Calculated properties

## CuInSb (space group P3m1), on the lattice of AuInSb
HSE06 results
density of states within about 0.2 eV of the Fermi energy: 0.405 states/eV per atom
average Fermi velocity: 10.45 10⁵ m/s

## ZnTaVO6 (space group P1, No. 1)
HSE06 results
remark: doubtful: the cell and its end members may not have kept one structure
mixing enthalpy with respect to C2 ZnV2O6 and C2 ZnTa2O6: 37.01 meV atom⁻¹

## Cs2PbZn2Se3S (space group Cm, No. 8)
r²SCAN+rVV10 results
me*: 0.47 m_0

## BeZn2CdTe4 (space group P-42m, No. 111)
PBEsol results
hole eff. mass (directional harmonic avg.): 0.222 m_0
Voigt–Reuss–Hill shear modulus: 23.04 GPa
E_Hill: 59.89 GPa
elastic constant C11: 71.16 GPa
elastic constant C12: 40.04 GPa

## Al3N2As (space group P3m1, No. 156)
r²SCAN results
V/N: 13.7 Å³ per atom

## YTeBr (space group P4/nmm, No. 129)
HSEsol results
computed Eg^dir: 1.323 eV

## HfPtPd2 (space group P4/mmm)
PBEsol results
θD from the mean sound velocity: 344.1 K

## NaCl-type calcium telluride, (110)-plane biaxial strain: +4.5%
OFR2 results
strain energy per atom: 29.34 meV atom⁻¹
mean in-plane stress σ∥ (positive = tensile): 3.288 GPa

## LaYGaAl (space group F-43m, No. 216)
r²SCAN+D3(BJ) results
enthalpy of formation: -0.53 eV/atom

## HfCuGe (space group P63/mmc)
mBEEF results
computed electronic band gap: 0.00 eV

## EuGe2-type barium disilicide, +2.4% [0001] uniaxial strain
PBEsol results
V/N: 25.0 Å³ per atom
measured: unstrained BaSi2 (P-3m1): volume = 25.20 Å³/atom (diffraction)

## germanium phosphide (GeP) (space group P-3m1, No. 164)
r²SCAN+D3(BJ) results
remark: doubtful: it relaxed to a cell whose proportions differ from the given one's by over 8%
computed electronic band gap: 0.00 eV
measured: GeP (C2/m): band gap = 0.9 eV